Simulation summary

Compound; Symmetry; System; Functional; Remark; Result; expt.
Al2InGaN4; Amm2; -; DFT (LDA); -; lowest optical phonon at the zone centre (negative if imaginary) 112.5 cm⁻¹; -
trigonal NbTaCN; P31m, trigonal; -; DFT (r2SCAN); -; "density 10.54 g/cm³; mean distance to the nearest neighbour 2.101 Å; lattice constant a 5.264 Å; lattice constant c 5.906 Å; mean distance from the Nb site to its first shell of neighbours 2.181 Å"; -
Nb2MoNi; P4/mmm; -; DFT-PBEsol; -; bulk modulus 216 GPa; -
ZnSiN2; R3m; +6.75% shear strain between [1-100] and [0001]; PBEsol on HSE06 bands with spin–orbit coupling; -; "electron mobility at 300 K (mean over directions) 721.5 cm²/(V s); hole mobility at 300 K (mean over directions) 46.81 cm²/(V s)"; -
Pd4InGaAl4; C2/m; -; MACE-MPA-0 (machine-learned potential); -; volume 17.1 Å³/atom; -
tetragonal MgYZr2C; P4/mmm, tetragonal; -; hybrid DFT (HSE06); -; computed band gap 0.00 eV; -
LuNbO4; C2/m; -; DFT-PBEsol; -; computed band gap 3.31 eV; -
monoclinic BaSnS2; Pm, monoclinic; -; DFT (r2SCAN); -; formation energy -1.51 eV/atom; -
Mg2Si; Fm-3m; -1.2% uniaxial strain along [001]; hybrid DFT (HSE06); without LO-TO splitting; highest zone-center phonon frequency 287 cm-1; unstrained Mg2Si (Fm-3m): highest zone-centre phonon 267 cm⁻¹ (at 300 K)
rhombohedral CoI3; R-3, rhombohedral; P = 1.5 GPa; r²SCAN+rVV10; -; change in volume -6.067 %; -
α′-Ag3In; -; [001]–[110] shear strain: +3.38%; hybrid DFT (HSE06); doubtful; energy relative to the unstrained cell 3.456 meV/atom; -
triclinic MnNbVO6; P1, triclinic; -; SevenNet-l3i5 (machine-learned potential); -; bulk modulus 31 GPa; -
tetragonal BeCu2SiS4; I-42m, tetragonal; ε_biax = +2% in the (100) plane; DFT-PBEsol; -; "lowest optical phonon at the zone centre (negative if imaginary) 105.2 cm⁻¹; mean electronic relative permittivity 7.515; long-wavelength refractive index (mean over directions) 2.741"; -
tetragonal MgHg4Se4Te; I-4m2, tetragonal; ε_biax = +3.6% in the (001) plane; r²SCAN+D3(BJ); -; volume 29.7 Å³/atom; -
CrRh5; Cmmm; -; PBEsol+DMFT; -; "largest lasting moment of a d shell in the paramagnet 0.981 μB; largest instantaneous moment of a d shell 2.328 μB; mass enhancement of the quasiparticles 1.501"; -
Sr3CaN2Cl2; R-3m; -; optB88-vdW; -; computed band gap 1.35 eV; -
tetragonal ScPtPd2; P4/mmm, tetragonal; -; rev-vdW-DF2; -; volume 15.8 Å³/atom; -
Sn2HfSiO6; R3; -; optB86b-vdW; doubtful: it includes the strain energy of another functional's geometry; formation energy -2.48 eV/atom; -
trigonal SrBiAsO6; P312, trigonal; ε_biax = +2.4% in the (0001) plane; r²SCAN+D3(BJ); -; computed band gap 1.76 eV; -
cubic NSe2; Im-3, cubic; -; DFT (LDA); without LO-TO splitting; highest zone-center phonon frequency 982 cm-1; -
HfZr3O8; P1; -; vdW-DF; doubtful: it includes the strain energy of another functional's geometry; formation energy -3.66 eV/atom; -
tetragonal LuScIn; P4/nmm, tetragonal; -; r²SCAN+SOC; -; computed band gap 0.00 eV; -
tetragonal TiPd2Cu; I4/mmm, tetragonal; -; WC; -; computed band gap 0.00 eV; -
tetragonal AgCu2AuSn2; I4mm, tetragonal; [110]–[001] shear strain: +5.4%; DFT (r2SCAN); doubtful: two programs disagree under PBEsol; longest distance from Ag to its first shell of neighbours 3.327 Å; -